First-principles data

Nb4CN3 (Pm-3m) by GGA-PBEsol → density of states within about 0.4 eV of the Fermi energy 0.464 states/eV per atom, Voigt–Reuss–Hill shear modulus 178.8 GPa, isotropic Young's modulus in the Voigt–Reuss–Hill (VRH) scheme 454.8 GPa, frequency of the highest optical mode at Γ in the computed cell 579.4 cm^-1
L12 TiNi3 by PET-OMat-S (machine-learned potential) → mean atomic volume 11.7 Å^3/atom [experimental value: TiNi3 (P63/mmc): volume = 11.67 Å³/atom (diffraction)]
Ag3Cd3Sn2 (Pmm2), Ga at the Sn position (GaSn) (12-fold site), 12.5% Ga doping by GGA-PBEsol → density of states within about 0.4 eV of the Fermi energy 0.318 states/eV per atom
beta-GaAlO3 (C2/m), (001) surface, 22.4 Å film by GGA-PBE → mean nearest-neighbor separation 1.851 Å, distance between the top and bottom atomic planes of the slab 21.15 Å, shortest nearest-neighbor distance 1.776 Å
PdNiGe2 (P2_1/m), (010) surface plane, slab thickness = 3.5 Å by vdW-DF → work function φ 4.80 eV
In2GaP3 (I-4m2), (100) surface plane, slab thickness = 6.1 Å by HSE06@PBE → computed band gap 1.01 eV
alpha-Bi by GGA-PBE → a-axis lattice constant 4.582 Å, lattice parameter c 12.11 Å, density ρ 9.454 g/cm3, mean nearest-neighbor separation 3.105 Å, shortest nearest-neighbor distance 3.105 Å [experimental value: a = 4.537, c = 11.838 Å (trigonal, hexagonal axes), density = 9.8 g/cm³ (native bismuth)]
Al2PSb (P3m1), (11-20) surface, 6.1 Å film by HSEsol → E_vac − E_CBM 4.46 eV
HfTaSi (Fmmm), Nb at the Ta position (NbTa), 12.5% Nb doping by GGA-PBE → a-axis lattice constant 5.162 Å, unit cell dimension b 8.819 Å, lattice parameter c 9.121 Å, average bond length at the dopant site (15 nearest neighbors) 3.096 Å, relative change in volume per atom 0.089 %
CdI2-type SnSe2, 2D sheet, 1L by r2SCAN+rVV10 → E_vac − E_CBM 5.26 eV [experimental value: SnSe2 (P-3m1): electron affinity = 5.18 eV (n-type)]
w-BN (P63mc), (10-10) surface, 13.3 Å film by GGA-PBE → specific surface energy 1.95 J/m²
cubic Si3N4 by GGA-PBEsol → ε_∞ (isotropic average) 5.352 [experimental value: Si3N4 (amorphous): electronic permittivity = 3.8]
tetragonal rutile SnO2, (001) surface plane, slab thickness = 8.0 Å by vdW-DF-cx (remark: doubtful: it includes the strain energy of another functional's geometry) → specific surface energy 2.18 J/m²
Tl3VSe2S2 (Fmm2) by MACE-MPA-0 (machine-learned potential) → mean atomic volume 28.5 Å^3/atom
ErTaO4 (I-4m2) by SevenNet-l3i5 (machine-learned potential) → c11 329.9 GPa, c12 91.66 GPa, c13 125.2 GPa, c33 206.1 GPa, c44 -5.42 GPa
beta-H2NiO2, 2D sheet, 1L by rev-vdW-DF2 → E_vac − E_CBM 1.88 eV
NaMo3Se3 (P6_3/m), (0001) surface plane, slab thickness = 9.0 Å by vdW-DF-cx (remark: doubtful: it includes the strain energy of another functional's geometry) → specific surface energy 1.23 J/m²
WMoS2Te2 (P3m1), neutral vacancy on the Mo sublattice (VMo), simulation box of 24 atoms by PBE+D3(BJ) → mean outward relaxation of the nearest neighbours around the defect -0.059 Å, largest displacement magnitude among host-lattice atoms 0.141 Å
Si2CGe (Pmm2) by GGA-PBE → density of states within about 0.4 eV of the Fermi energy 0.113 states/eV per atom
PdCuSn2 (Pnnm), (010) surface plane, slab thickness = 3.5 Å by GGA-PBEsol → specific surface energy 0.95 J/m²
ScSnSe2I (I-4m2), (100) surface plane, slab thickness = 9.0 Å by GGA-PBE → computed minimum direct band gap 1.399 eV
PbGeO4 (Cmmm), (010) surface plane, slab thickness = 6.9 Å by GGA-PBE → ionization potential 7.57 eV
HfTiSi2 (Pmn2_1) by GGA-PBEsol → density of states within about 0.4 eV of the Fermi energy 0.348 states/eV per atom
Rh2Cu3Al5 (Cm), (010) surface plane, slab thickness = 4.1 Å by GGA-PBE → computed band gap 0.00 eV